Simulation summary

tetragonal KO2 in I4/mmm was studied in DFT (r2SCAN), where its V/N equals 16.5 Å3/atom. Measurements on it find a volume of 18.16 Å³/atom (diffraction).
Within DFT (PBE), RbMn2S4 in P2/m is found to have a V/N of 22.6 Å3/atom.
Within DFT (PBE), hexagonal Zr3Rh3Sn2Si in P-62m, no. 189 is found to have a V/N of 18.3 Å3/atom.
Within r²SCAN+U, tetragonal K2CrSnF6 in I4/mmm, no. 139 is found to have a V/N of 17.3 Å3/atom.